According to DFT-PBE, Al<sub>Sn</sub> in SnSi<sub>2</sub>Ge<sub>3</sub> in P3m1, #156 (sublattice concentration 1/4) has a N(E) within ~0.4 eV of E<sub>F</sub> of 0.101 states/eV per atom.

According to r2SCAN+D3(BJ), a sheet of W2Mo2S5Se3 in Cm (2 layers) has a mean nearest-neighbour (NN) spacing of 2.431 Å, a distance between the outermost atomic planes of 9.659 Å and an average interlayer spacing of 6.356 Å.

According to DFT (r2SCAN), a (11-20)-oriented GaAl<sub>2</sub>PAs<sub>2</sub> surface in P3m1, #156 (5.9 Å thick film) has an ionization energy of 5.6 eV.

At the PBE+D3(BJ) level, a 2D sheet of tetragonal iron telluride (2 layers thick) shows a N(E) within ~0.2 eV of E<sub>F</sub> of 0.588 states/eV per atom, a spin polarization near the Fermi level of 14.72 % and a highest spin magnetic moment among all atomic sites of 2.011 μB.

At the WC level, a (11-20)-oriented Ga<sub>2</sub>AlN<sub>3</sub> surface in P3m1, #156 (9.5 Å thick film) shows a theoretical band gap of 1.8 eV. When Ga2AlN3 (alloy, P63mc) is measured, the band gap is 4.09 eV (film, photoluminescence peak).

At the DFT-PBE level, A15 Nb3Ga in Pm-3n shows a N(E) within ~0.4 eV of E<sub>F</sub> of 1.246 states/eV per atom.

At the DFT-PBE level, IGZO in R3m, #160 (biaxially strained by +0.8% in the ordered crystal's own (0001) plane) shows a lattice constant a of 3.383 Å and a lattice parameter c of 25.91 Å.

According to DFT-PBEsol, the (010) surface of Al5InAs6 in Cm (6.1 Å film) has a theoretical band gap of 0.3 eV.

At the WC level, GaAl<sub>2</sub>P<sub>3</sub> in P3m1, #156 shows a theoretical band gap of 1.4 eV.

At the DFT-PBEsol level, W<sub>3</sub>Ni in Pm-3m, #221 shows a cell volume per atom of 14 Å³/atom.

According to DFT-PBE, a neutral Lu interstitial in YLuTa2O8 in P2 (24-atom cell) has a net spin magnetization integrated over the cell of 1 μB and a highest spin magnetic moment among all atomic sites of 0.270 μB.

At the DFT (LDA) level, the (0001) surface of hcp Ni in P63/mmc (10.2 Å film) shows a surface energy per unit area of 2.4 J m-2. Measurements on Ni (Fm-3m) find a mean surface energy of 1.9 J/m² (solid-vapour, near melting point).

According to HSE06@PBE, a 2D sheet of Sn<sub>2</sub>SSe in Pmc2<sub>1</sub>, #26 (2 layers thick) (remark: doubtful) has an EA of 3.3 eV.

At the SevenNet-0 (machine-learned potential) level, CoPtNi in P4/nmm, #129 shows an E<sub>form</sub> of 0.0 eV per atom.

According to DFT-PBE, the (11-20) surface of ScAlN2 in P3m1 (8.3 Å film) has an EA of 1.8 eV.

At the PET-OMat-S (machine-learned potential) level, MnFeRh<sub>2</sub> in Fm-3m, #225 shows a VRH shear modulus G of 82.86 GPa, a Young's modulus (Voigt–Reuss–Hill average) of 218.2 GPa, a largest normal-mode wavenumber at the simulation cell's Brillouin-zone center of 220.7 cm⁻¹, an enthalpy of mixing ΔH<sub>mix</sub> from the Pm-3m end members FeRh and MnRh of 16.50 meV/atom, a polycrystalline Poisson's ratio ν (Hill average) of 0.317 and a polycrystalline longitudinal sound velocity of 5.725 km s⁻¹.

At the DFT-PBEsol level, Ge<sub>3</sub>Sn<sub>3</sub>N<sub>8</sub> in Pm, #6 shows a cell volume per atom of 14 Å³/atom.

According to PET-OMAD-S+D3(BJ) (machine-learned potential), Se<sub>Sb</sub> (site 1 of 3) in BiSbTe<sub>2</sub> in P3m1, #156 (sublattice concentration 1/9) has an energy of substitution of -0.3 eV.

At the PW91 level, the (11-20) surface of ZrTi2C in P63/mmc (7.6 Å film) (remark: doubtful: it includes the strain energy of another functional's geometry) shows a surface energy per unit area of 2.4 J m-2.

According to DFT (r2SCAN), Ir<sub>Co</sub> (q = 0) in IrCoGeSi in P2<sub>1</sub>, #4 (simulation box of 32 atoms) has a N(E) within ~0.4 eV of E<sub>F</sub> of 0.368 states/eV per atom.

According to DFT-PBEsol, a (0 0 1) slab of molybdomenite (lead selenite) (19.2 Å thick film) has a theoretical minimum direct band gap of 2.925 eV. In the lab, bulk PbSeO3 (P21/m) shows a band gap of 3.17 eV.

According to DFT-PBEsol, Ti substituting for Sb in a sheet of BiSbTe3 (1 in 4) (remark: doubtful) has an energy of substitution of -1.0 eV.

According to PBE+D3(BJ), a 2D sheet of Zn<sub>2</sub>NCl in R3m, #160 (3 layers thick) has an energy of cleavage of 0.4 J m-2.

According to DFT (LDA), a film, in (110) orientation, of scandium nitride (≈10 Å thick, Sc → Ti substitution at the outermost Sc sites) has a theoretical band gap of 0.0 eV.